{"compound": "rhombohedral In2Ga3NAs4", "space_group": "R3m", "method": "r2SCANh", "calculated Eg (direct) [eV]": 0.279}
{"compound": "trigonal AlBNP", "space_group": "P3m1", "system": "+2% isotropic strain within the (0001) plane", "method": "GW (G0W0 from PBE)", "calculated Eg (direct) [eV]": 2.155}
{"compound": "cubic RbBr", "space_group": "Fm-3m", "system": "in the KBr lattice", "method": "DFT (PBE)", "calculated Eg (direct) [eV]": 4.663, "experimental value": "unstrained RbBr (NaCl structure, Fm-3m): band gap 7.2 eV"}
{"compound": "R-Nb2O5", "method": "r2SCAN meta-GGA", "calculated Eg (direct) [eV]": 3.290, "experimental value": "Nb2O5 (orthorhombic, Pbam): band gap 3.5 eV"}
{"compound": "tetragonal Au5HCl4", "space_group": "I4/mmm", "system": "P = 4.5 GPa", "method": "rVV10", "calculated Eg (direct) [eV]": 0.182}
{"compound": "rhombohedral InGaO3", "space_group": "R32", "method": "GW (G0W0 from PBEsol)", "calculated Eg (direct) [eV]": 2.824, "experimental value": "InGaO3 (β-Ga2O3 type, C2/m): band gap 3.3 eV (approximate)"}
{"compound": "SnSiO4", "space_group": "I-4m2", "method": "GW (G0W0 from PBE)", "calculated Eg (direct) [eV]": 4.805}
{"compound": "MoSeTe", "system": "sheet", "method": "DFT (PBE)", "remark": "doubtful: the gap is so narrow that the bands may be crossed or inverted", "calculated Eg (direct) [eV]": 0.315}
{"compound": "rhombohedral In3GaScN5", "space_group": "R3m", "method": "SCAN", "calculated Eg (direct) [eV]": 0.541}
{"compound": "rock-salt SrSe", "space_group": "Fm-3m", "system": "(001) in-plane biaxial strain of +3%, no out-of-plane cell relaxation", "method": "PBE0", "calculated Eg (direct) [eV]": 4.251, "experimental value": "unstrained SrSe (Fm-3m): smallest direct gap 4.47 eV (single crystal, optical spectra)"}
{"compound": "gamma-InSe", "space_group": "R3m", "method": "HSE06@PBE", "calculated Eg (direct) [eV]": 0.860, "experimental value": "smallest direct gap 1.35 eV (rhombohedral)"}
{"compound": "tausonite (SrTiO3)", "system": "uniaxial strain ε = +1.2% along [110]", "method": "GW (G0W0 from LDA)", "calculated Eg (direct) [eV]": 3.685, "experimental value": "unstrained SrTiO3 (Pm-3m): smallest direct gap 3.74 eV (photoelectrolysis quantum efficiency)"}